| compound | symmetry | case | method | computed minimum direct band gap [eV] | observed |
|---|---|---|---|---|---|
| C$_{6}$H$_{6}$ | Pbca, no. 61 | +2.25% biaxial strain parallel to (010) | DFT (LDA) | 4.288 | unstrained C6H6 (Pbca): optical gap = 4.7 eV (lowest singlet exciton) |
| ZrSn$_{3}$Se$_{8}$ | P$\bar{3}$m1, no. 164 | - | PBEsol0 | 1.613 | - |